We ran DFT-PBE on cubic CoPd (#221) and found that its D(E) averaged from about 0.2 eV below to about 0.2 eV above E<sub>F</sub> is 1.611 states/eV per atom, its mean magnitude of the group velocity on the Fermi surface is 2.432 10⁵ m/s, its spin polarization P close to the Fermi level is -87.95 %, its maximum atom-resolved spin moment is 2.027 Bohr magnetons and its energy difference ΔE with respect to the P3m1 phase is 121.7 meV/atom. Experiment gives Co0.5Pd0.5 (alloy, Fm-3m) an ordered moment of 1.97 μB (for Co, magnetic diffuse neutron scattering).
When a sheet of TiPtSe2Te2 (+2% uniaxial strain along a shortest lattice vector) is calculated with DFT (LDA), the D(E) averaged from about 0.2 eV below to about 0.2 eV above E<sub>F</sub> is 0.256 states/eV per atom.
We ran DFT (LDA) on a 2D form of WReS$_{4}$ (+2% biaxial strain in its plane) and found that its D(E) averaged from about 0.2 eV below to about 0.2 eV above E<sub>F</sub> is 0.541 states/eV per atom.
We ran DFT-PBE on NbP (P-6m2) (on the lattice of WP) and found that its D(E) averaged from about 0.2 eV below to about 0.2 eV above E<sub>F</sub> is 0.285 states/eV per atom and its mean magnitude of the group velocity on the Fermi surface is 3.493 10⁵ m/s.
When cubic FeNi (#221) is calculated with DFT-r2SCAN, the D(E) averaged from about 0.2 eV below to about 0.2 eV above E<sub>F</sub> is 1.299 states/eV per atom, the mean magnitude of the group velocity on the Fermi surface is 3.146 10⁵ m/s, the spin polarization P close to the Fermi level is -78.82 % and the maximum atom-resolved spin moment is 3.118 Bohr magnetons. As measured, FeNi (alloy, Fm-3m) has an ordered moment of 2.6 μB (for Fe, neutron diffuse scattering).
When HfFeH2 (Cmmm) is calculated with rSCAN (remark: doubtful), the D(E) averaged from about 0.2 eV below to about 0.2 eV above E<sub>F</sub> is 0.526 states/eV per atom.
When orthorhombic InSb (#59) is calculated with DFT-PBEsol (remark: doubtful), the D(E) averaged from about 0.2 eV below to about 0.2 eV above E<sub>F</sub> is 0.372 states/eV per atom, the mean magnitude of the group velocity on the Fermi surface is 12.13 10⁵ m/s and the energy difference ΔE with respect to the zincblende phase is 59.25 meV/atom.
When rock-salt NV is calculated with MS2, the D(E) averaged from about 0.2 eV below to about 0.2 eV above E<sub>F</sub> is 0.816 states/eV per atom and the mean magnitude of the group velocity on the Fermi surface is 4.356 10⁵ m/s.
We ran DFT-PBEsol on tetragonal Au<sub>2</sub>Ti (#139) (biaxially strained by -0.8% in the (001) plane) and found that its D(E) averaged from about 0.2 eV below to about 0.2 eV above E<sub>F</sub> is 0.608 states/eV per atom, its mean magnitude of the group velocity on the Fermi surface is 2.142 10⁵ m/s, its spin polarization P close to the Fermi level is 30.61 %, its maximum atom-resolved spin moment is 0.242 Bohr magnetons, its E<sub>strained</sub> − E<sub>unstrained</sub> is 1.953 meV/atom and its mean in-plane stress (negative in compression) is -2.203 GPa.
We ran PBE+D3(BJ) on trigonal Se<sub>4</sub>SnTa (#164) and found that its D(E) averaged from about 0.2 eV below to about 0.2 eV above E<sub>F</sub> is 0.341 states/eV per atom, its polycrystalline shear modulus in the Voigt-Reuss-Hill approximation is 25.60 GPa, its VRH Young's modulus is 63.44 GPa, its c<sub>11</sub> is 122.5 GPa, its c<sub>12</sub> is 30.80 GPa and its c<sub>13</sub> is 14.08 GPa.
We ran DFT-r2SCAN on cubic CaFeNbO<sub>6</sub>Pb (#216) and found that its D(E) averaged from about 0.2 eV below to about 0.2 eV above E<sub>F</sub> is 0.563 states/eV per atom, its spin polarization P close to the Fermi level is -53.13 % and its maximum atom-resolved spin moment is 1.821 Bohr magnetons.
We ran DFT-r2SCAN on tetragonal Ba<sub>2</sub>CrO<sub>6</sub>V (#123) and found that its D(E) averaged from about 0.2 eV below to about 0.2 eV above E<sub>F</sub> is 0.286 states/eV per atom, its spin polarization P close to the Fermi level is 87.46 % and its maximum atom-resolved spin moment is 2.067 Bohr magnetons.